| formula | space group | system | functional | remark | result | lab value |
|---|---|---|---|---|---|---|
| K₂Na₂H₄SeS₃ | Cm, monoclinic | - | LDA | - | CBM effective mass 0.33 mₑ | - |
| Co4HfZrSi4 | Cmmm | - | PBE | - | density of states within about 0.2 eV of the Fermi energy 0.507 states/eV per atom | - |
| GaAlSb2 | P-4m2 | - | PBE | - | lowest zone-center optical phonon frequency (negative if imaginary) 60.18 cm⁻¹ | - |
| Li4SiGeO6 | Cm | - | GLLB-SC | doubtful: the differences between the cells may be largely numerical noise or rounding | CBM effective mass 0.65 mₑ | - |
| ordered InTe₀.₅Se₀.₂₅S₀.₂₅ | P3m1, trigonal | - | HSE06@PBE | - | computed band gap 0.7 eV | - |
| C15 TaCo2 | Fd-3m | - | PBEsol | - | magnetization M 0.1 μB/atom | - |
| HfPtTe₄ | P2/m, monoclinic | - | LDA | - | average volume per atom 27 Å³ per atom | - |
| ZrCo2 | Fd-3m | - | PBEsol | - | density 8.800 g cm⁻³; ⟨d_NN⟩ 2.546 angstrom; a 6.809 angstrom; average Co-site bond length (6 nearest neighbors) 2.407 angstrom | density 8.46 g/cm³, a = 6.95 Å (C15) |
| H₄CoO₂BrCl | Cm, monoclinic | antiferromagnetic order between adjacent (001) planes | HSE06 | - | computed lowest direct bandgap 4.393 eV; highest spin moment of any atom 2.710 μ_B | - |
| Al₃V₃N₈ | R3̄m, rhombohedral | - | PBE | - | average volume per atom 10 Å³ per atom | - |
| CaGaAlTe4 | I222 | - | PBE | - | density 4.802 g cm⁻³; ⟨d_NN⟩ 2.768 angstrom; a 6.712 angstrom; length of lattice vector b 8.146 angstrom; lattice parameter c 8.186 angstrom; average Ca-site bond length (8 nearest neighbors) 3.439 angstrom | - |
| CuScAsCl | R3m | on the lattice of CuAlAsCl | LDA | doubtful | average v_F 2.920 10⁵ m/s | - |
| h-boron nitride | P6₃/mmc, hexagonal | at 1.5 GPa | PBE0 | - | computed band gap 5.4 eV | BN (hexagonal, P63/mmc) at ambient pressure: band gap 6.4 eV (approximate) |
| Co₄PtGe | P6̄m2, hexagonal | - | PBEsol | - | magnetization M 0.9 μB/atom | - |
| Ru₂NiGe₂Si | P3m1, trigonal | at 12 GPa | optB88-vdW | - | density of states within about 0.2 eV of the Fermi energy 0.937 states/eV per atom | - |
| RhRuZn2 | Fm-3m | - | PBEsol | - | B_0 204 GPa | - |
| ordered Hf₀.₅Ti₀.₅O₂ | Pmn2₁, orthorhombic | - | LDA | - | average volume per atom 18 Å³ per atom | - |
| AuAlTe₂ | R3̄m, rhombohedral | - | PBE | - | lowest zone-center optical phonon frequency (negative if imaginary) 50.51 cm⁻¹ | - |
| Co₄TaZrSi₄ | C2/m, monoclinic | - | PBE | - | average volume per atom 13 Å³ per atom | - |
| IrAsF | P3m1, trigonal | at 2 GPa | vdW-DF-cx | - | average volume per atom 15 Å³ per atom | - |
| Pb₂ZrNbO₆ | P4/mmm, tetragonal | at 8 GPa | r2SCAN | - | computed band gap 0.0 eV | - |
| ordered HfS₁.₅Se₀.₅ | P3m1, trigonal | - | PBE+D3(BJ) | - | CBM effective mass 0.54 mₑ | - |
| copper | - | - | PBEsol | - | average volume per atom 11 Å³ per atom | volume 11.83 Å³/atom (diffraction) |
| A15 trivanadium silicide | - | - | r2SCAN | - | density of states within about 0.2 eV of the Fermi energy 1.427 states/eV per atom | - |